Simulation summary

[r2SCAN+rVV10] CsCuHfTe2S (space group Cmcm): mass density = 6.48 g/cm3, E_compound − E_competing phases = 32 meV per atom, energy of cohesion = 4.37 eV/atom
[HSEsol] rhombohedral Ba2PbWO6 (space group #148): calculated Eg^dir = 2.91 eV, mass density = 8.08 g/cm3, E_compound − E_competing phases = 70 meV per atom
[r2SCAN] trigonal Sc4Ta3N5 (space group #164): heat of formation = -1.70 eV/atom
[r2SCAN] monoclinic Y3Cu3O8 (space group #8): magnetic moment = 0.00 μ_B/atom
[r2SCAN+rVV10] CsKSc2I6 (space group P-6): volume per atom = 38.6 Å³/atom
[PBE] cubic MnRh4Ga3 (space group #229): largest local moment = 3.64 μ_B, saturation magnetic polarisation Js = 0.00 T, spin polarization ratio at the Fermi energy (absolute value) = 0.0 %, energy of the lowest non-ferromagnetic order relative to the ferromagnetic state = -45.2 meV per magnetic atom
[PBE] monoclinic YCo2B2 (space group #15): magnetic moment = 0.00 μ_B/atom
[HSE06] orthorhombic Cs2Pt3Se4 (space group #69): calculated Eg^dir = 2.39 eV
[r2SCAN] InP3O9 (space group Cc): volume per atom = 13.3 Å³/atom [lab value: volume = 13.12 Å³/atom (diffraction)]
[r2SCAN] hexagonal Mg2Ni3Be (space group #194): volume per atom = 12.3 Å³/atom
[PBE] monoclinic Ca2ReN3 (space group #15), spin polarization neglected: volume per atom = 20.5 Å³/atom
[PBEsol+DMFT at 600 K] monoclinic Cs4NiO2Br3 (space group #11), double counting: following, kelvin: 600: percentage of magnetic-ion-derived states at the poorer edge of the DMFT gap Eg, reported as 0 if Eg is zero or set by a wide band = 32 %
[r2SCAN] trigonal RbLu2AsS2 (space group #164): mass density = 6.32 g/cm3, E_compound − E_competing phases = 7 meV per atom, energy of cohesion = 4.99 eV/atom
[r2SCAN+U] orthorhombic BaNiF4 (space group #36): volume per atom = 14.5 Å³/atom [lab value: volume = 14.59 Å³/atom (296 K, diffraction)]
[r2SCAN+U+rVV10] MnFe2O2F4 (space group Pnnm): magnetic moment = 0.00 μ_B/atom
[r2SCANh] hexagonal K2TiSi3O9 (space group #176): volume per atom = 13.1 Å³/atom [lab value: volume = 13.16 Å³/atom (diffraction)]